Simulation summary

| Crystal | Symmetry | System | Theory | Remark | Result | lab value |
|---|---|---|---|---|---|---|
| RuY3Ba | P63/mmc, hexagonal | neutral Y vacancy defect, 30-atom supercell | r²SCAN+D3(BJ) | - | electronic density of states near the Fermi level (within about 0.4 eV) 0.926 states/eV per atom | - |
| NiPdTe | Pnma, orthorhombic | (010) surface plane, film 9.4 angstroms in thickness | HSE | doubtful: it includes the strain energy of another functional's geometry | surface energy γ 0.9 J/m² | - |
| GaIn2As3 | Cmc21, orthorhombic | (100) surface plane, film 12.3 angstroms in thickness | rMS-RPBEl | - | theoretical energy band gap 0.9 eV | - |
| Ga2AgSc2 | P4/mbm, tetragonal | neutral interstitial H, 30-atom simulation cell, with respect to the elemental phases | HSE | doubtful: it includes the strain energy of another functional's geometry | E_f -0.4 eV | - |
| Sn5Pb3S2Se2Te4 | I4mm | - | PET-OMat-S (machine-learned potential) | doubtful: the cell and its end members may not have kept one structure | Pb4SSeTe2–Sn4SSeTe2 mixing energy (P4mm endmembers as reference) -3.382 meV per atom | - |
| Al4Hf2ZrC6 | R3m | Si substituting for C (site 2 of 6), 1 in 24 | r²SCAN+SOC | - | electronic density of states near the Fermi level (within about 0.4 eV) 0.123 states/eV per atom | - |
| AlPrGe | I41md, tetragonal | - | GGA-PBEsol | - | atomic volume 22 Å3/atom | volume 22.07 Å³/atom (diffraction) |
| Cd8S7Se | Pmm2 | Mn substituting for Cd (site 2 of 6), 1 in 16 | r²SCAN | - | total spin magnetic moment of the cell 5 μB; largest local magnetic moment (spin contribution) 4.375 μB | - |
| Pd8Pt4Ba | C2/m, monoclinic | neutral Pd self-interstitial, 26-atom supercell | r²SCAN | - | largest displacement magnitude among host-lattice atoms 0.385 Å | - |
| Al6Zn2ScHf3 | R3m, rhombohedral | - | MS0 | - | electronic density of states near the Fermi level (within about 0.4 eV) 0.521 states/eV per atom | - |
| SrGe2O5 | P-1, triclinic | - | WC | doubtful: it includes the strain energy of another functional's geometry | formation enthalpy -2.1 eV per atom | - |
| NiYb | Pnma | (010) surface, 9.7 Å film | PET-OMat-S (machine-learned potential) | - | surface energy γ 1.3 J/m² | - |
| chalcopyrite MgSiP2 | I-42d | Zn substituting for Mg, 1 in 8 | HSE | - | a 5.670 Å; c lattice constant 10.26 Å; mean dopant-site bond length (CN = 4) 2.457 Å; relative variation of the volume per atom -0.922 % | - |
| ZnLaSi | Cmcm, orthorhombic | - | PET-OMAD-S (machine-learned potential) | - | atomic volume 22 Å3/atom | - |
| NiTi2 | I4/mcm, tetragonal | neutral Ni on the Ti site, 24-atom supercell | GGA-PBEsol | - | electronic density of states near the Fermi level (within about 0.4 eV) 1.363 states/eV per atom | - |
| Bi2Ca3NaH | Immm, orthorhombic | (100) surface plane, film 4.6 angstroms in thickness | r²SCAN | - | E_vac − E_VBM 3.1 eV | - |